Calculated properties

[LDA] zinc-blende CdTe in F-43m, No. 216: νH = 0.349, longitudinal acoustic velocity (polycrystalline average) = 3.320 km s⁻¹, S-wave velocity of the polycrystalline material = 1.600 km s⁻¹, Debye temperature from elastic constants = 166.0 K; vs observed: Poisson's ratio 0.41 (zincblende), longitudinal speed of sound 3.08 km/s, transverse speed of sound 1.7 km/s (zincblende, 300 K), Debye temperature 164 K (sphalerite, 0 K)
[PBEsol] cubic Rb2S: νH = 0.302, longitudinal acoustic velocity (polycrystalline average) = 3.082 km s⁻¹, S-wave velocity of the polycrystalline material = 1.641 km s⁻¹, Debye temperature from elastic constants = 162.9 K
[PBEsol] Mg2Si in Fm-3m, No. 225, -0.8% biaxial strain in the (001) plane (remark: doubtful): νH = 0.182; vs observed: unstrained Mg2Si (Fm-3m): Poisson's ratio 0.18
[PBEsol] L12 AuCu3 in Pm-3m, No. 221: νH = 0.349, longitudinal acoustic velocity (polycrystalline average) = 4.431 km s⁻¹, S-wave velocity of the polycrystalline material = 2.131 km s⁻¹, Debye temperature from elastic constants = 304.8 K; vs observed: Debye temperature 285 K (ordered L1_2, calorimetric)
[PBEsol] AlBNP in P3m1, No. 156, -1% uniaxial strain along [11-20]: νH = 0.229, longitudinal acoustic velocity (polycrystalline average) = 10.44 km s⁻¹, S-wave velocity of the polycrystalline material = 6.186 km s⁻¹, Debye temperature from elastic constants = 907.7 K
[PBEsol] cubic SrF2: νH = 0.297, longitudinal acoustic velocity (polycrystalline average) = 5.241 km s⁻¹, S-wave velocity of the polycrystalline material = 2.814 km s⁻¹, Debye temperature from elastic constants = 371.4 K; vs observed: Poisson's ratio 0.29 (cubic, polycrystal, 293 K), longitudinal speed of sound 5.208 km/s (300 K, Hill average of single-crystal elastic constants), transverse speed of sound 2.852 km/s (260 K, Hill average of single-crystal elastic constants), Debye temperature 380 K (from elastic constants, ultrasonic elastic constants at low temperature)
[PBEsol] PtAl4 in I4/mmm: νH = 0.305, longitudinal acoustic velocity (polycrystalline average) = 5.191 km s⁻¹, S-wave velocity of the polycrystalline material = 2.748 km s⁻¹, Debye temperature from elastic constants = 366.9 K
[r2SCAN] vacancy-ordered double perovskite Rb2PtCl6 in Fm-3m: νH = 0.259, longitudinal acoustic velocity (polycrystalline average) = 2.687 km s⁻¹, S-wave velocity of the polycrystalline material = 1.532 km s⁻¹, Debye temperature from elastic constants = 167.9 K
[PBEsol] A15 V3Ir in Pm-3n, No. 223: νH = 0.284, longitudinal acoustic velocity (polycrystalline average) = 6.352 km s⁻¹, S-wave velocity of the polycrystalline material = 3.491 km s⁻¹, Debye temperature from elastic constants = 489.9 K; vs observed: Debye temperature 460 K (A15)
[PBEsol] ordered NiGe0.5Si0.5 in Pmm2, No. 25: νH = 0.337, longitudinal acoustic velocity (polycrystalline average) = 5.843 km s⁻¹, S-wave velocity of the polycrystalline material = 2.899 km s⁻¹, Debye temperature from elastic constants = 422.6 K
[PBEsol] B3 AlAs, -0.5% uniaxial strain along [001]: νH = 0.270, longitudinal acoustic velocity (polycrystalline average) = 5.827 km s⁻¹, S-wave velocity of the polycrystalline material = 3.271 km s⁻¹, Debye temperature from elastic constants = 381.9 K; vs observed: unstrained AlAs (F-43m): Poisson's ratio 0.27, longitudinal speed of sound 5.7 km/s (approximate, derived from GaAs/AlAs superlattice line frequencies with elastic model, along growth axis, Raman folded acoustic phonons); unstrained AlAs (cubic, F-43m): Debye temperature 417 K (300 K)
[PBE] rock-salt CaO in Fm-3m, No. 225: νH = 0.213, longitudinal acoustic velocity (polycrystalline average) = 7.895 km s⁻¹, S-wave velocity of the polycrystalline material = 4.770 km s⁻¹, Debye temperature from elastic constants = 650.0 K; vs observed: Poisson's ratio 0.21 (polycrystal, 298 K), longitudinal speed of sound 8.118 km/s (rock salt, 298 K, Hill average of single-crystal constants, ultrasonic pulse), transverse speed of sound 4.92 km/s (298 K), Debye temperature 671 K (300 K, from elastic constants)
[PBE] NaCl-type MgSe: νH = 0.222, longitudinal acoustic velocity (polycrystalline average) = 5.324 km s⁻¹, S-wave velocity of the polycrystalline material = 3.183 km s⁻¹, Debye temperature from elastic constants = 380.8 K
[SCAN] B1 CsF: νH = 0.319, longitudinal acoustic velocity (polycrystalline average) = 3.026 km s⁻¹, S-wave velocity of the polycrystalline material = 1.560 km s⁻¹, Debye temperature from elastic constants = 173.6 K; vs observed: Poisson's ratio 0.318 (Voigt-Reuss-Hill average of Haussühl's measured elastic constants), Debye temperature 245 K (from measurements near half the Debye temperature)
[PET-OMAD-S (machine-learned potential)] Nb in Im-3m: νH = 0.428, longitudinal acoustic velocity (polycrystalline average) = 4.486 km s⁻¹, S-wave velocity of the polycrystalline material = 1.589 km s⁻¹, Debye temperature from elastic constants = 206.8 K; vs observed: Poisson's ratio 0.38, longitudinal speed of sound 5.033 km/s (bcc, polycrystal, textured, <110> along BD), transverse speed of sound 2100 m/s (bcc), Debye temperature 275 K (compiled low-temperature limit)
[PBEsol] CsCl-type PdCa in Pm-3m, No. 221: νH = 0.350, longitudinal acoustic velocity (polycrystalline average) = 3.953 km s⁻¹, S-wave velocity of the polycrystalline material = 1.898 km s⁻¹, Debye temperature from elastic constants = 230.6 K